Calculated properties

tetragonal Ni₂BeSi (P4/mmm) was studied in r2SCAN, where its mean atomic volume equals 9.8 Å³/atom.
tetragonal lanthanum oxytelluride (La₂O₂Te) (I4/mmm) was studied in r2SCAN, where its mean atomic volume equals 22.5 Å³/atom. Measurements on La2O2Te (I4/mmm) find a volume of 22.13 Å³/atom (diffraction).
Within r2SCAN+rVV10, antiperovskite Sc3AlC (Pm-3m) is found to have a mean atomic volume of 18.1 Å³/atom.
CsIrF6 (R-3) was studied in r2SCAN, where its mean atomic volume equals 17.7 Å³/atom.